1. BaSr2Zn (I4/mmm): PET-MAD-S 1.6 (machine-learned potential) Voigt–Reuss–Hill shear modulus 9.58 GPa, Young's modulus E in the Hill approximation 23.33 GPa, highest Gamma-point phonon wavenumber of the calculated cell 108.2 1/cm, energy relative to the composition-weighted average of Sr3Zn and Ba3Zn in their P4/mmm forms -3.752 meV per atom, VRH Poisson's ratio 0.218, longitudinal sound velocity vl (polycrystalline) 2.724 km/s
2. Ga2O3 (R-3): DFT (LDA) mean atomic volume 9.9 Å^3/atom; vs experiment: Ga2O3 (C2/m): volume = 10.44 Å³/atom (273 K, diffraction)